DFT results

[MACE-MPA-0 (machine-learned potential)] SrTi2ZrO6 (space group P4/mmm, #123): mean atomic volume = 12 Å³/atom
[PET-OMat-S (machine-learned potential)] W4Mo3N7 (space group P-6m2, #187), P-6m2 configuration, 14% heteroatomic pairs: mean atomic volume = 10 Å³/atom
[optB88-vdW] MgZn3O4 (space group P3m1, #156), biaxially strained by -1.2% in the (11-20) plane: mean atomic volume = 12 Å³/atom
[SevenNet-0 (machine-learned potential)] Ca2ZrSnO6 (space group I4/m, #87): mean atomic volume = 13 Å³/atom
[GGA-PBEsol] Al6N5P (space group P3m1, #156): mean atomic volume = 12 Å³/atom
[PBE+D4] zinc-blende CuCl (space group F-43m, #216): mean atomic volume = 19 Å³/atom; vs lab value: volume 19.90 Å³/atom (diffraction)
[PBE+D3(BJ)] Mo4S5Se3 (space group Cm, #8), biaxially strained by -1.2% in the (100) plane: mean atomic volume = 18 Å³/atom
[GGA-PBEsol] Pt2Si (space group P63/mmc, #194), pressurized to 16 GPa: mean atomic volume = 14 Å³/atom; vs lab value: Pt2Si (I4/mmm) at ambient pressure: volume 15.49 Å³/atom (diffraction)
[GGA-PBEsol] TiO2(B), biaxially strained by -1.2% in the (010) plane: mean atomic volume = 12 Å³/atom; vs lab value: unstrained TiO2 (P42/mnm): volume 10.39 Å³/atom (300 K, diffraction)
[AM05] AuAgCd2Pb2 (space group F222, #22): mean atomic volume = 23 Å³/atom
[PBE+U] InFeF6 (space group P42nm): mean atomic volume = 15 Å³/atom
[r2SCAN meta-GGA] GeZrO3 (space group Pm-3m, #221): mean atomic volume = 14 Å³/atom
[SevenNet-0 (machine-learned potential)] TaOS (space group Cmmm, #65): mean atomic volume = 15 Å³/atom
[GGA-PBEsol] CsCl-type AlRu: mean atomic volume = 13 Å³/atom; vs lab value: volume 13.39 Å³/atom (diffraction)
[DFT-LDA] CdO (space group Fm-3m, #225): mean atomic volume = 13 Å³/atom; vs lab value: volume 12.94 Å³/atom (diffraction)
[PET-OMat-S (machine-learned potential)] InGa2Al2As5 (space group R3m, #160): mean atomic volume = 25 Å³/atom